Calculations on Co3Al2 (R-3m) with hybrid DFT (HSE06) yield a D(E) averaged from about 0.2 eV below to about 0.2 eV above EF of 0.206 states/eV per atom, a spin polarization near the Fermi level of 37.67 % and a largest local magnetic moment (spin contribution) of 1.837 Bohr magnetons. With mBEEF, we obtain for ordered In0.25Ga0.75P0.25Sb0.75 (P3m1) (-2% strain applied along the [1-100] axis) a D(E) averaged from about 0.2 eV below to about 0.2 eV above EF of 0.066 states/eV per atom. Calculations on SO3 (P21/c) (ε_biax = +1.5% in the (001) plane) with SevenNet-l3i5+D3(BJ) (machine-learned potential) yield an atomic volume of 13.9 A^3/atom. Measurements on unstrained SO3 (P21/c) find a volume of 13.78 Å³/atom (diffraction). With DFT (r2SCAN), we obtain for ZrTa2SiC2 (P63mc) a basal-plane resistivity due to electron-phonon scattering at 300 K of 18.97 uOhm cm, a phonon-induced electrical resistivity in the c direction at 300 K of 20.98 uOhm cm, an electron-phonon coupling parameter of 0.484 and an electron mean free path at 300 K of 7.600 nm. Calculations on Ba2O2Te (C2/m) with HISS yield a shear sound speed (polycrystalline) of 1.812 km/s and a Debye temperature (elastic) of 204.1 K. With PBEsol+D3(BJ), we obtain for Cd2AlNO2 (Cmc21) a calculated minimum direct band gap of 0.922 eV. Calculations on Cs4TlBr5 (I4) (ε_biax = +0.5% in the (001) plane) with DFT (PBEsol) (remark: without LO-TO splitting) yield a highest phonon wavenumber at q = 0 (without LO–TO splitting) of 84 cm-1. With PET-OMat-S (machine-learned potential), we obtain for BaPb2S3 (Immm) a formation energy per atom of -1.05 eV per atom. Calculations on AuNiIn (F-43m) with DFT (r2SCAN) yield a D_calc of 10.64 g/cm³, a nearest-neighbor distance averaged over all atoms of 2.658 angstrom, a cell parameter a of 6.139 angstrom and a mean distance between the nickel site and the 4 closest atoms of 2.658 angstrom. With DFT (PBEsol), we obtain for ZrTi2O (Imma) (remark: doubtful: the cells may differ in a second way, such as a distortion that only some of them made, so their differences needn't come from the stated change) a D(E) averaged from about 0.4 eV below to about 0.4 eV above EF of 0.611 states/eV per atom, a Hill shear modulus of 97.03 GPa, a Young's modulus (Voigt–Reuss–Hill average) of 241.6 GPa, a highest Γ-point phonon frequency of the simulation cell of 572.3 cm-1 and an alloy formation enthalpy from the R-3c parent compounds Zr3O and Ti3O of -30.89 meV atom⁻¹. With DFT (r2SCAN), we obtain for ordered W1.5Mo1.5Sn0.5Ge0.5 (R3) a basal-plane resistivity due to electron-phonon scattering at 300 K of 18.14 uOhm cm, a phonon-induced electrical resistivity in the c direction at 300 K of 18.06 uOhm cm, an electron-phonon coupling parameter of 0.458 and an electron mean free path at 300 K of 6.145 nm. With r2SCAN+SOC, we obtain for ordered In0.75Ga0.25Sb (P-4m2) a formation energy per atom of -0.23 eV per atom. With ωB97X, we obtain for AgAlSe2 (P-4m2) a calculated minimum direct band gap of 6.290 eV. Experimentally, AgAlSe2 (chalcopyrite, I-42d) has a band gap of 2.55 eV. Calculations on SrZrO2S (P4mm) with rSCAN yield an atomic volume of 18.5 A^3/atom. Calculations on Ba2LaNbO6 (I4/m) (+1.6% strain applied along the [100] axis) with DFT (r2SCAN) yield an atomic volume of 16.3 A^3/atom. When unstrained Ba2LaNbO6 (C2/m) is measured, the volume is 16.10 Å³/atom (diffraction). With optB88-vdW, we obtain for ordered AgNa0.5Li0.5ZnSe2 (C222) (lattice fixed to that of K2NaLiZn2Se4) a D(E) averaged from about 0.2 eV below to about 0.2 eV above EF of 0.129 states/eV per atom. Calculations on RuCo2Al3 (P4/mmm) with DFT (PBEsol) yield a D(E) averaged from about 0.2 eV below to about 0.2 eV above EF of 0.427 states/eV per atom, a Drude ħω_p (rms average over x, y and z) of 4.310 eV, a Drude ħω_p (ab-plane component) of 4.604 eV, a bare c-axis plasma frequency ωp,c of 3.651 eV, a ρ × λ (directional average) of 14.43 10⁻¹⁶ Ω m² and a ρλ figure of merit for basal-plane transport of 12.78 10⁻¹⁶ Ω m². With vdW-DF3-opt2, we obtain for GaB2P3 (P3m1) (at 16 GPa) an atomic volume of 12.8 A^3/atom. With HISS, we obtain for ordered Sn0.75Ge0.25O2 (Immm) a calculated minimum direct band gap of 4.053 eV. With DFT (PBEsol), we obtain for Ga3AlPBi3 (Pmm2) an incompressibility of 49 GPa. With r2SCANh, we obtain for ordered Mg0.5Cd0.5Se0.5Te0.5 (R3m) a calculated minimum direct band gap of 2.004 eV. With LDA+U, we obtain for Rb3VO4 (I-42m) a calculated electronic band gap of 3.22 eV. With r2SCAN+rVV10, we obtain for CsInO2 (R-3m) an atomic volume of 16.9 A^3/atom. Calculations on AlB2 (P6/mmm) (+1.2% strain applied along the [11-20] axis) with DFT (PBEsol) (remark: without LO-TO splitting) yield a highest phonon wavenumber at q = 0 (without LO–TO splitting) of 979 cm-1. Experiment gives unstrained AlB2 (hexagonal AlB2-type, P6/mmm) a highest zone-centre phonon of 980 cm⁻¹ (Raman scattering). With PBE0, we obtain for CsCaCO3F (P-6m2) (lattice fixed to that of CsSrCO3F) a calculated minimum direct band gap of 6.605 eV. With PBEsol+DMFT, we obtain for PtMn (P4/mmm) (+0.8% strain applied along the [001] axis) a largest persistent d-electron local moment in the paramagnet of 3.937 Bohr magnetons and a largest instantaneous d-electron local moment of 4.041 Bohr magnetons. With DFT (r2SCAN), we obtain for VNi (P21/m) (+1.6% strain applied along the [010] axis) a cell parameter a of 2.474 angstrom, a b-axis length of 4.214 angstrom, a c-axis length of 4.508 angstrom, a D_calc of 7.759 g/cm³, a nearest-neighbor distance averaged over all atoms of 2.462 angstrom and a smallest first-neighbour distance of vanadium of 2.462 angstrom. With r2SCAN+D3(BJ), we obtain for ordered W0.75Mo0.25S0.5Se1.5 (P3m1) (+1.5% (0001) biaxial strain, out-of-plane dimension fixed) a nearest-neighbor distance averaged over all atoms of 2.508 angstrom, a smallest first-neighbour distance of selenium of 2.527 angstrom and a distance from Se to its farthest first-shell neighbor of 2.532 angstrom. Calculations on CuTi2Sb2P (Cm) with DFT (r2SCAN) yield a formation energy per atom of -0.37 eV per atom. With DFT (LDA), we obtain for Rb3TeF (Pm-3m) (+3% biaxial strain in the (001) plane) a lowest zone-centre optic mode frequency (negative when imaginary) of 42.86 cm-1. Calculations on Sb2O2Se (I4/mmm) with DFT (PBEsol) yield a lowest zone-centre optic mode frequency (negative when imaginary) of -50.35 cm-1. With DFT (PBEsol), we obtain for ordered Ga0.5Al0.5As0.75Sb0.25 (Fmm2) a shear sound speed (polycrystalline) of 2.852 km/s and a Debye temperature (elastic) of 326.3 K.